Within r2SCAN+U, VIBr2 (P-1) (remark: the magnetic order is undecided) is found to have a net magnetic moment μ of 0.50 μ_B/atom.
Within HSE06, BiHgOBr (P4/nmm) is found to have a calculated bandgap of 0.58 eV.
Mg12Ni2Pb3 (I4/mmm) was studied in r2SCAN, where its calculated density equals 4.69 g/cm^3, its ΔE vs. competing phases equals 47 meV per atom, its atomisation energy per atom equals 2.34 eV/atom and its Fermi-level density of states equals 0.35 per eV per atom.
Within r2SCAN, PdMnLiSi (F4̄3m, no. 216) is found to have an average volume per atom of 13.5 Å³ per atom.
rubidium nickel tribromide (Pm3̄m, no. 221) was studied in r2SCAN+rVV10, where its average volume per atom equals 26.5 Å³ per atom. In the lab, RbNiBr3 (P63/mmc) shows a volume of 28.40 Å³/atom (diffraction).
Sc4IrPt6Ga6 (Im-3m) was studied in r2SCAN, where its calculated density equals 11.73 g/cm^3, its atomisation energy per atom equals 5.44 eV/atom and its Fermi-level density of states equals 0.474 per eV per atom.
Within PBE, VF2 (P42/mnm) is found to have a largest local moment of 2.22 μB, a Js of 0.00 T and an E(lowest non-FM order) − E(FM) of -23.4 meV per magnetic atom.
CaCu3Ru4O12 (Im-3) was studied in r2SCAN, where its calculated density equals 6.75 g/cm^3, its atomisation energy per atom equals 4.93 eV/atom and its Fermi-level density of states equals 0.307 per eV per atom.
Be₂B₂O₅ (P2₁, no. 4) was studied in r2SCAN, where its ε∞ (r2SCAN) equals 2.91.
bismuth(V) fluoride (C222₁, no. 20) was studied in r2SCAN+D4, where its calculated density equals 5.85 g/cm^3 and its ΔE vs. competing phases equals 8 meV per atom. Experiment gives BiF5 (I4/m) a density of 5.55 g/cm³ (298 K).
Within r2SCAN, Cr₂SiB₂ (P6₃/mmc, no. 194) (no spin) is found to have a calculated density of 5.44 g/cm^3, an atomisation energy per atom of 5.06 eV/atom and a Fermi-level density of states of 0.462 per eV per atom.
Within r2SCAN, USrBa₂O₆ (R3̄, no. 148) is found to have a net magnetic moment μ of 0.00 μ_B/atom.
Within PBE, NiAs-type cobalt monoantimonide is found to have an average volume per atom of 16.9 Å³ per atom. Experimentally, it has a volume of 17.03 Å³/atom (diffraction).
BeBCN₃ (P2₁/m, no. 11) was studied in r2SCAN, where its average volume per atom equals 9.3 Å³ per atom.
Within r2SCAN+rVV10, Ag3AuTe2 (Pc) is found to have a calculated density of 8.87 g/cm^3, a ΔE vs. competing phases of 22 meV per atom and an atomisation energy per atom of 3.11 eV/atom. When Ag3AuTe2 (petzite, I4132) is measured, the density is 8.92 g/cm³.
SnIn₂Co₃ (P6/mmm, no. 191) was studied in r2SCAN, where its formation energy equals 0.03 eV/atom.
Within r2SCAN+U, MnCaO₂Cl (C2/m, no. 12) is found to have a largest local moment of 3.25 μB, a Js of 0.00 T and an E(lowest non-FM order) − E(FM) of -57 meV per magnetic atom.
hexagonal MnFeP (P-62m) was studied in r2SCAN, where its calculated density equals 6.83 g/cm^3, its atomisation energy per atom equals 4.30 eV/atom and its Fermi-level density of states equals 0.262 per eV per atom.
Within r2SCAN, Ni₂Zr₂Li (P4/mbm, no. 127) is found to have a formation energy of -0.25 eV/atom.
Within r2SCAN+rVV10, rock-salt lead polonide is found to have a formation energy of -0.33 eV/atom.
Within r2SCAN, Co₄ZrP₂ (P4₂/mnm, no. 136) (no spin) is found to have an average volume per atom of 11.7 Å³ per atom.
Within r2SCAN, GaFe₃BaS₇ (P1, no. 1) is found to have a calculated density of 3.67 g/cm^3, a ΔE vs. competing phases of 66 meV per atom and an atomisation energy per atom of 4.21 eV/atom.
Within r2SCAN, ZrHf₂O₆ (P4₂/nmc, no. 137) is found to have a formation energy of -3.74 eV/atom.
BaThO3 (Imma) was studied in r2SCAN, where its ε∞ (r2SCAN) equals 4.00.